Simulation summary

[DFT-HSE06] Cu2MgIn2S5 (Cm): calculated E_g^dir = 1.26 eV, calculated band gap with SOC = 1.25 eV
[DFT-HSE06] Tl2BaPuBr8 (P2/m): calculated band-gap energy = 1.12 eV
[DFT-r2SCAN] orthorhombic Zr2As2TeS (No. 44): real part of the dielectric function at 633 nm = 7.4, imaginary relative permittivity (2nk) at 633 nm = 14
[r2SCAN+U] perovskite MnVO3 (Pnma): manganese 3d occupation number per atom = 5.2, barycentre of the filled part of the Mn 3d band referenced to the valence band edge E_v = -2.76 eV, vanadium 3d occupation number per atom = 3.0, barycentre of the filled part of the V 3d band referenced to the valence band edge E_v = -3.70 eV, oxygen 2p occupation number per atom = 5.0, barycentre of the filled part of the O 2p band referenced to the valence band edge E_v = -4.10 eV
[r2SCAN+rVV10] monoclinic UCaK2Te4 (No. 10): electron effective mass m_e* at 17° from c = 4.4 m0, electron effective mass at 17° from the normal to the bc plane = 7.8 m0, b-axis electron effective mass = 7.8 m0
[r2SCAN+rVV10] rhombohedral IrY8Ge3Te4 (No. 166): intensity reflection coefficient at 450 nm = 38 %, intensity reflection coefficient at 550 nm = 33 %, intensity reflection coefficient at 633 nm = 38 %, intensity reflection coefficient at 650 nm = 38 %
[DFT-r2SCAN] La2IrAuZn4 (Amm2): absorptive part of the interband relative permittivity at 3 eV = 13, absorptive part of the interband relative permittivity at 5 eV = 6.6
[r2SCAN+rVV10] antimonselite (Sb2Se3): bulk modulus divided by modulus of rigidity = 2.10, longitudinal wave velocity = 2.51 km/s, speed of sound (transverse waves) = 1.35 km/s, average elastic wave velocity v_m = 1.51 km/s, Debye temperature = 145 K, theoretical minimum κ_L = 0.30 W m⁻¹ K⁻¹ [experiment: Debye temperature 177.1 K (calorimetric, PPMS relaxation calorimetry)]